First-principles data

Compound; Symmetry; Case; Theory; Remark; Result; measured
ordered Ge0.5Si0.5O2; P21; at 8 GPa; r²SCAN; doubtful; harmonic average of the effective mass of holes over crystal directions 3.571 m_e; -
MoAg; P4/nmm; -; MACE-MPA-0 (machine-learned potential); without LO-TO splitting; highest optical phonon frequency at Γ 140 cm^-1; -
ZnSnS3; R3c; -; LAK; doubtful: it includes the strain energy of another functional's geometry; structural energy difference relative to the P3m1 form 61.33 meV/atom; -
Cu3Au-type PaIr3; -; -1.2% biaxial strain in the (001) plane; WC; -; "D(E) averaged from about 0.2 eV below to about 0.2 eV above E_F 0.474 states/eV per atom; mean Fermi velocity ⟨v_F⟩ 6.264 10⁵ m/s"; -
ε-Fe3N; -; -; PBEsol; -; magnetic moment 1.45 μ_B/atom; saturation moment per atom = 1.5 μB (ε)
ordered Sn0.75Ge0.25S2; P2/m; on the lattice of Sn3GeSe8; LDA; -; computed energy gap 0.32 eV; -
ordered PtSe1.5S0.5; -; atomically thin sheet; PBEsol; -; "lattice constant a 7.305 Å; nearest-neighbor distance averaged over all atoms 2.444 Å; thickness between the outermost atoms 2.672 Å"; -
SiC; P3m1; -; HSE06; -; computed energy gap 2.68 eV; SiC (6H): band gap = 3.02 eV (below 5 K)
AlGa2N3; Cc; -1% uniaxial strain along [100]; TASK; -; electron effective mass 0.25 m_e; -
Sn; Fm-3m; -; PBE+rVV10L; -; volume 27.5 Å3/atom; Sn (I41/amd): volume = 27.06 Å³/atom (298 K, diffraction)
HfZr2TiN4; Pmm2; +1% uniaxial strain along [100]; PBEsol; -; computed energy gap 0.00 eV; -
V6Mn16Rh7; Fm-3m; -; PBE; -; volume 14.8 Å3/atom; -